DFT results

PbGe3 in Cmcm; GGA-PBEsol; volume 27 Å³/atom
InGa4Sb5 in R3m, no. 160, +2.4% biaxial strain in the (0001) plane; PBE0; volume 31 Å³/atom
SrPtGe3 in Fmm2, no. 42; MACE-MPA-0 (machine-learned potential); volume 21 Å³/atom
Ni3Zn3Ge in R-3m, no. 166; HSE; volume 13 Å³/atom
GaAl2As3 in C2221; r²SCAN; volume 23 Å³/atom
NbWO4 in Cmmm; OFR2; volume 11 Å³/atom
CsRb2MgBr5 in Immm, -0.75% biaxial strain in the (100) plane; GGA-PBEsol; volume 36 Å³/atom
Ta2Rh in I4/mcm; PET-OMat-S (machine-learned potential); volume 17 Å³/atom
SrZn2AgGa in I4mm, no. 107; GGA-PBEsol; volume 20 Å³/atom
Nb2NiSi2 in Immm, no. 71; HSE; volume 14 Å³/atom
tetragonal PdO; LDA; volume 12 Å³/atom; vs observed: volume 12.23 Å³/atom (diffraction)
body-centered cubic V, +1.5% uniaxial strain along [111]; GGA-PBEsol; volume 13 Å³/atom; vs observed: unstrained V (Im-3m): volume 13.78 Å³/atom (diffraction)